DFT results

Crystal, Symmetry, Case, lab value, Method, Remark, Result
tetragonal Au4GeBi2S, I4/mmm, -, -, HSE06 hybrid DFT, -, electronic density of states near the Fermi level (within about 0.2 eV) 0.325 states/eV per atom
orthorhombic potassium thallium selenide KTlSe3, Cmc21, -, -, r2SCAN meta-GGA, -, m_e* 0.28 m_e
RuPdSi, F-43m, -, -, DFT (PBEsol), -, electron-phonon resistivity at 300 K 9.1 μΩ cm
rhombohedral cesium thallium zirconium bromide CsTlZrBr6, R3, -, -, rVV10, -, ΔE_f -1.72 eV/atom
NaCl-type InAs, -, -, InAs (F-43m): highest zone-centre phonon = 214.8 cm⁻¹, PET-MAD-S 1.6 (machine-learned potential), without LO-TO splitting, maximum zone-center phonon frequency (no LO-TO splitting) 105 cm^-1
hexagonal intermetallic V3Pd4, P6/mmm, -, -, DFT-LDA, -, ΔE_f -0.19 eV/atom
orthorhombic Li2GeO3, P212121, -, -, SevenNet-0 (machine-learned potential), -, θ_D from the mean sound velocity 430.3 K
rhombohedral niobium zirconium carbide Nb2Zr2C3, R3m, -, -, HSE06 hybrid DFT, doubtful: it includes the strain energy of another functional's geometry, ΔE_f -0.76 eV/atom
tetragonal strontium palladium zinc nitride Sr2PdZnN, P4/mmm, -, -, PET-MAD-S 1.6 (machine-learned potential), -, elastic tensor component C44 33.89 GPa; Poisson's ratio from the Hill-averaged bulk and shear moduli 0.257; polycrystalline longitudinal sound velocity 4.452 km/s; transverse elastic wave velocity in the polycrystal 2.547 km/s; θ_D from the mean sound velocity 302.8 K
tetragonal intermetallic CdIn3Ga8, P-4m2, -, -, PET-OMat-S (machine-learned potential), -, ΔE_f 0.03 eV/atom
rock-salt KCl, Fm-3m, -, "electron mass = 0.922 m_e (polaron mass, low temperature, cyclotron resonance)", WC, -, m_e* 0.44 m_e
BaHgAsH, P4/nmm, -1.5% biaxial strain in the (001) plane, -, r2SCAN meta-GGA, without LO-TO splitting, maximum zone-center phonon frequency (no LO-TO splitting) 780 cm^-1
monoclinic SrAsH, P21/m, "(010) plane strained biaxially by +1.6%, remaining dimensions unchanged", -, rVV10+SOC, -, total energy per atom referenced to zero strain 2.838 meV atom⁻¹; avg. in-plane stress (+ = tension) 1.211 GPa
cubic barium cadmium hydride Ba2CdH6, Fm-3m, -, -, DFT (PBEsol), -, "lowest zone-center optical phonon frequency (negative if imaginary) 98.57 cm^-1; orientationally averaged electronic relative permittivity ε_r,∞ 6.116; long-wavelength refractive index n_∞ averaged over polarisation directions 2.473; optical birefringence (extraordinary minus ordinary) 0.000"
orthorhombic intermetallic Ta3Nb2W, Cmmm, -, -, optB88-vdW, -, electronic density of states near the Fermi level (within about 0.2 eV) 1.209 states/eV per atom
tetragonal intermetallic MnFe2Ni, I4/mmm, "(001) plane strained biaxially by +2%, remaining dimensions unchanged", -, HSE12s, doubtful, avg. in-plane stress (+ = tension) 3.882 GPa